SevenNet-0 (machine-learned potential) run on Cs5KBi2 in P-6m2 finished: cell volume per atom = 55.8 Å^3/atom
DFT (PBEsol) run on In6GaP2Sb5 in R3m, pressurized to 1.5 GPa finished: cell volume per atom = 30.2 Å^3/atom
hybrid DFT (HSE06) run on CuCrTe2 in R-3m finished: cell volume per atom = 27.8 Å^3/atom
MS1 run on ScPO4 (scandium orthophosphate) in Cmcm finished: cell volume per atom = 12.0 Å^3/atom [experimental value: ScPO4 (I41/amd): volume 10.43 Å³/atom (diffraction)]
PET-OMat-S+D3(BJ) (machine-learned potential) run on Cd3Hg3SSe5 in P3m1 finished: cell volume per atom = 28.5 Å^3/atom
DFT (r2SCAN) run on Y2FeCoGe4 in C2 finished: cell volume per atom = 17.7 Å^3/atom
DFT (r2SCAN) run on BaSr3S4 in P4/mmm finished: cell volume per atom = 29.1 Å^3/atom
DFT (PBEsol) run on Mg2PN3 in Cmc21, (100) biaxial strain, ε = +1.2% finished: cell volume per atom = 11.0 Å^3/atom [experimental value: unstrained Mg2PN3 (Cmc21): volume 10.87 Å³/atom (diffraction)]
rev-vdW-DF2 run on VSn3Se8 in P-3m1, (0001) biaxial strain, ε = -0.75% finished: cell volume per atom = 24.5 Å^3/atom
hybrid DFT (HSE06) run on chalcopyrite silver thiogallate in I-42d finished: cell volume per atom = 21.7 Å^3/atom [experimental value: volume 21.30 Å³/atom (diffraction)]
PET-OMAD-S (machine-learned potential) run on CdZrO3 (cadmium zirconate) in Pnma, pressurized to 10 GPa finished: cell volume per atom = 11.9 Å^3/atom
DFT (r2SCAN) run on CoCu2Al4 in R-3m finished: cell volume per atom = 13.3 Å^3/atom
SevenNet-0+D3(BJ) (machine-learned potential) run on HfZrN2O in I4mm finished: cell volume per atom = 17.6 Å^3/atom
SevenNet-l3i5 (machine-learned potential) run on Ba3Ga4Pb2 in C2/m finished: cell volume per atom = 32.9 Å^3/atom
MACE-MPA-0 (machine-learned potential) run on Sr4As2O in I4mm finished: cell volume per atom = 27.9 Å^3/atom
HSE06+D3 run on IBr3 in P-1, pressurized to 1 GPa finished: cell volume per atom = 33.9 Å^3/atom